DFT results

Within HSE06, ordered GaTe0.5Se0.5 in P-6m2 (uniaxial [11-20] strain of -1%) is found to have a theoretical bandgap energy of 0.98 eV. Experiment gives GaTe0.5Se0.5 (alloy, monoclinic, C2/m) a band gap of 1.8 eV (nanostructure, photoluminescence).
Within LDA, CuPt-ordered GaAlAs2 in R3m is found to have a theoretical bandgap energy of 0.23 eV.